| crystal | space group | case | observed | theory | remark | result |
|---|---|---|---|---|---|---|
| Ti$_{3}$Sn$_{2}$S$_{3}$Se$_{7}$ | P3m1 | - | - | r2SCAN+rVV10 | - | calculated density 4.927 g/cc; average nearest-neighbor distance ⟨d$_{NN}$⟩ 2.566 angstrom; lattice parameter a 3.639 angstrom; unit-cell parameter c 30.27 angstrom; mean bond length between the Ti site and its 6 nearest neighbours 2.525 angstrom |
| C$_{10}$H$_{8}$N$_{2}$O$_{2}$Te | P$\bar{1}$ | - | - | rVV10 | without LO-TO splitting | highest Γ-point phonon frequency 3114 cm⁻¹ |
| InGaS3 | P61 | -1% biaxial strain in the (0001) plane | - | GGA-PBEsol | doubtful: two programs disagree under PBEsol | harmonic average of the effective mass of holes over crystal directions 5.549 m0 |
| Rb$_{2}$K$_{2}$CdBi$_{2}$ | R$\bar{3}$m | +2% (10$\bar{1}$0) biaxial strain | - | GGA-PBEsol | doubtful: the gap is so narrow that the bands may be inverted | conduction-band effective mass 0.17 m0 |
| InGa$_{3}$Al$_{4}$N$_{8}$ | P3m1 | uniaxial strain ε = +2.25% along [0001] | - | HSE06 hybrid DFT | - | atomic volume 11.5 A^3/atom |
| GaAl6Sb4As3 | R3m | - | - | PET-MAD-S 1.6 (machine-learned potential) | - | softest optical mode frequency at q = 0 (negative if unstable) 31.50 cm⁻¹ |
| Sr2NCl | R-3m | - | volume 22.81 Å³/atom (diffraction) | GGA-PBEsol | - | atomic volume 22.5 A^3/atom |
| alpha-PbO | P4/nmm | uniaxial strain ε = +2% along [110] | unstrained PbO (α, P4/nmm): band gap 1.96 eV (direct) | rVV10 | - | computed E$_{gap}$ 1.24 eV |
| Cs$_{3}$KAg$_{2}$As$_{2}$ | Pm | - | - | DD-r2SCANH | - | computed E$_{gap}$ 1.99 eV |
| CoNiP | P4/nmm | -1.5% (100) biaxial strain | - | SCAN | doubtful: the average over energy may be far from the value at the Fermi level itself, and can even change the other way | density of electronic states g(E) within roughly 0.2 eV on either side of the Fermi level 0.157 states/eV per atom |
| V$_{5}$Rh$_{6}$Ni | Immm | - | - | r2SCAN meta-GGA | - | lattice parameter a 3.856 angstrom; b-axis length 7.158 angstrom; unit-cell parameter c 11.44 angstrom; calculated density 9.789 g/cc; average nearest-neighbor distance ⟨d$_{NN}$⟩ 2.573 angstrom; shortest Ni nearest-neighbour distance 2.578 angstrom |
| C$_{6}$H$_{4}$ClNO | P2$_{1}$ | at 0.5 GPa | - | rVV10 | doubtful: it relaxed to a cell whose proportions differ from the given one's by over 8% | conduction-band effective mass 2.96 m0 |
| Si2SnGe | C2/m | - | - | r2SCAN meta-GGA | doubtful: a label or description may not fit the structure that was computed | calculated density 3.917 g/cc; average nearest-neighbor distance ⟨d$_{NN}$⟩ 2.544 angstrom; mean bond length between the Sn site and its 4 nearest neighbours 2.794 angstrom |
| CsRbAgBi | P21/m | - | - | HSE06 hybrid DFT | - | minimum Bi–neighbor distance d$_{min}$ 2.791 angstrom |
| Hf$_{2}$BiN | R3m | - | - | LAK | doubtful: it includes the strain energy of another functional's geometry | E$_{f}$ -0.65 eV/atom |
| Cs$_{4}$CdSc$_{2}$Cl$_{12}$ | R$\bar{3}$m | - | - | HSE06 hybrid DFT | - | computed E$_{gap}$ 5.02 eV |
| Ba$_{2}$HgSbBi | Cmc2$_{1}$ | -0.75% (001) biaxial strain | - | r2SCAN meta-GGA | - | lattice parameter a 4.950 angstrom; b-axis length 18.56 angstrom; unit-cell parameter c 8.482 angstrom; calculated density 6.872 g/cc; average nearest-neighbor distance ⟨d$_{NN}$⟩ 3.202 angstrom; shortest Ba nearest-neighbour distance 3.453 angstrom |
| YZr$_{8}$ | P6/mmm | - | - | GGA-PBEsol | - | E$_{f}$ 0.01 eV/atom |
| FeZrF$_{6}$ | P4/mmm | P4/mmm ordering, 67% unlike pairs | - | PET-OMat-S (machine-learned potential) | - | atomic volume 17.8 A^3/atom |
| Ni$_{7}$Pb | P$\bar{6}$m2 | - | - | r2SCAN meta-GGA | doubtful: it includes the strain energy of another functional's geometry | E$_{f}$ 0.19 eV/atom |
| Sn3Ge3Se2Te4 | Cm | - | - | rev-vdW-DF2 | doubtful | conduction-band effective mass 0.26 m0 |
| Cs$_{2}$AgBr$_{7}$ | I4/mmm | with the lattice vectors of Rb$_{2}$AgBr$_{7}$ | - | HSE06 hybrid DFT | - | average nearest-neighbor distance ⟨d$_{NN}$⟩ 2.800 angstrom; mean bond length between the Cs site and its 12 nearest neighbours 4.066 angstrom |
| KAgO$_{2}$ | Pmmm | (001) plane strained biaxially by -3%, remaining dimensions unchanged | - | PET-MAD-S 1.6 (machine-learned potential) | - | E(ε) − E(0) 14.67 meV per atom; average in-plane stress (tensile positive) -5.411 GPa |
| Hg$_{2}$Zn$_{4}$S$_{2}$Te$_{3}$Se | Cm | - | - | PET-OMat-S+D3(BJ) (machine-learned potential) | - | E$_{f}$ -0.38 eV/atom |